Hf3IrCu2Al3 [P-62m], at 12 GPa; PBEsol; mean density of states in a window of roughly ±0.2 eV centred on EF 0.665 states/eV per atom
Cs3Cu2Cl3IBr [I-4m2]; PBEsol; harmonic mean of the directional hole effective masses 0.753 mₑ
Hg2 Mg1 Se1 Te2 [P3m1]; HSE06; theoretical Eg (direct) 0.587 eV
Pb3Hg2S4Se [I-4m2], on the lattice of Cd3Hg2S4Se; v2-sregTM; theoretical bandgap energy 0.46 eV
magnesium tantalum nitride (Mg₂TaN₃) [C2/c], ε_[010] = +0.75%, uniaxial; r2SCAN; effective mass of electrons 0.61 mₑ
calcium nickel manganese oxide (Ca₃NiMnO₆) [R3̄c], (112̄0) plane strained biaxially by -1.2%; PBEsol (remark: not the ground state); maximum local spin moment 2.559 μB; median energy of optical transitions 5.729 eV; total energy per atom referenced to zero strain 3.070 meV per atom; average of the two in-plane principal stresses (tension taken as positive) -3.455 GPa; vs lab value: unstrained Ca3NiMnO6 (R-3c): ordered moment 2.2 μB (for Mn, neutron powder diffraction)
rhombohedral Al₄C₃, [11̄00], [112̄0] shear strain component = +1.2%; LC-ωPBE; theoretical Eg (direct) 8.020 eV
Heusler FeCo₂Ge, (110) plane strained biaxially by -3%; SOGGA; theoretical bandgap energy 0.00 eV
Ba-Ag-Sn compound BaAg₄Sn [F4̄3m]; PBEsol; incompressibility 72 GPa
Sr-Sc-Pt-Ga compound SrScPt₂Ga₂ [P3̄m1]; rev-vdW-DF2; enthalpy of formation -0.97 eV atom⁻¹
As2 Fe3 O8 [P1̄], (001) plane strained biaxially by +1%; HSE06; maximum local spin moment 3.551 μB; total energy per atom referenced to zero strain 1.110 meV per atom; average of the two in-plane principal stresses (tension taken as positive) 1.478 GPa
lanthanum gallium nitride (LaGaN₂) [P3₁21]; PBEsol; volume per atom 14.9 Å3/atom